[LDA] ZnNTe₃ (space group C2/m): volume per atom = 23.5 Å3/atom
[CHGNet 0.3.0 (machine-learned potential)] Cd₂MnO₄ (space group Fmmm): volume per atom = 11.9 Å3/atom
[PBEsol] ZnIn2Te4 (space group I-4), at 1.5 GPa: volume per atom = 31.3 Å3/atom
[PBEsol] Pt₃NiSi₄ (space group Cmc2₁), -2% (001) biaxial strain: volume per atom = 13.9 Å3/atom
[PBE+U] Fe11ZnO16 (space group P-4m2): volume per atom = 11.4 Å3/atom
[PBE] MnCd2Zn3O6 (space group P3m1): volume per atom = 14.0 Å3/atom
[PET-MAD-S 1.6 (machine-learned potential)] Pb₂AlNbO₆ (space group P4/mmm), +1% axial strain in the [110] direction: volume per atom = 12.3 Å3/atom
[rev-vdW-DF2] MgGeO₂ (space group P4mm), under an applied pressure of 6 GPa: volume per atom = 12.3 Å3/atom
[optB86b-vdW] RbWAs₂F (space group P4/mmm): volume per atom = 21.5 Å3/atom
[MACE-MPA-0 (machine-learned potential)] Mg₂TiSn₃O₁₀ (space group Cm): volume per atom = 13.0 Å3/atom
[LDA] m-HfO₂: volume per atom = 11.1 Å3/atom [experiment: volume 11.53 Å³/atom (diffraction)]
[GFN1-xTB (tight binding)] SnMo₃S₈ (space group Imm2) (remark: doubtful: it relaxed to a cell whose proportions differ from the given one's by over 8%): volume per atom = 18.1 Å3/atom
[PBEsol] Ba₂SrTi₃O₉ (space group Amm2), -2.4% (001) biaxial strain: volume per atom = 12.0 Å3/atom
[PBE] Sr₄Hf₃O₁₀ (space group I4/mmm): volume per atom = 14.8 Å3/atom
[LDA] ZrSnS₃Te (space group P3m1): volume per atom = 23.4 Å3/atom
[EAM (force field)] Fe₄CoPd₂Ni (space group R3m): volume per atom = 12.3 Å3/atom
[CHGNet 0.3.0 (machine-learned potential)] HfZrCN (space group R3m), -1.2% (101̄0) biaxial strain: volume per atom = 12.3 Å3/atom
[GFN1-xTB (tight binding)] Ti₄VN₅ (space group R3̄m), +0.75% (112̄0) biaxial strain: volume per atom = 8.7 Å3/atom
[LDA] rock-salt SnTe (space group Fm3̄m), -1% (001) biaxial strain: volume per atom = 29.9 Å3/atom [experiment: unstrained SnTe (Fm-3m): volume 31.45 Å³/atom (diffraction)]
[PBE+D3(BJ)] Mo₂VSnS₈ (space group P6̄m2): volume per atom = 18.2 Å3/atom
[PET-MAD-S 1.6 (machine-learned potential)] CsCl-type YAu: volume per atom = 23.3 Å3/atom [experiment: volume 22.54 Å³/atom (diffraction)]
[SevenNet-l3i5+D3(BJ) (machine-learned potential)] InGaP2 (space group P3m1): volume per atom = 22.8 Å3/atom
[PBEsol] MgCdSn₂O₄ (space group Pm): volume per atom = 16.0 Å3/atom
[PET-OMat-S (machine-learned potential)] zinc-blende AlP (space group F4̄3m): volume per atom = 20.9 Å3/atom
[PBEsol] Al₄HfZrC₅ (space group R3m), -1.5% (0001) biaxial strain: volume per atom = 11.5 Å3/atom
[PBE+D3] Al₂SeS (space group P6̄m2): volume per atom = 23.4 Å3/atom
[PBE+D3(BJ)] W₂Re₂S₇Se (space group P3m1): volume per atom = 17.4 Å3/atom
[r²SCAN] Cd₃HgS₄ (space group P3m1), -1% axial strain in the [112̄0] direction: volume per atom = 25.6 Å3/atom
[r²SCAN+D3(BJ)] PHF₂ (space group P2₁2₁2₁), -1.5% (001) biaxial strain: volume per atom = 11.9 Å3/atom
[GFN1-xTB (tight binding)] InGaAlAs₃ (space group Cm), +0.5% axial strain in the [001] direction: volume per atom = 23.6 Å3/atom
[rev-vdW-DF2] AgPb₄O₄Cl (space group P4/n): volume per atom = 21.5 Å3/atom [experiment: volume 21.02 Å³/atom (diffraction)]
[MACE-MPA-0 (machine-learned potential)] InGaAlSb₃ (space group Imm2): volume per atom = 31.8 Å3/atom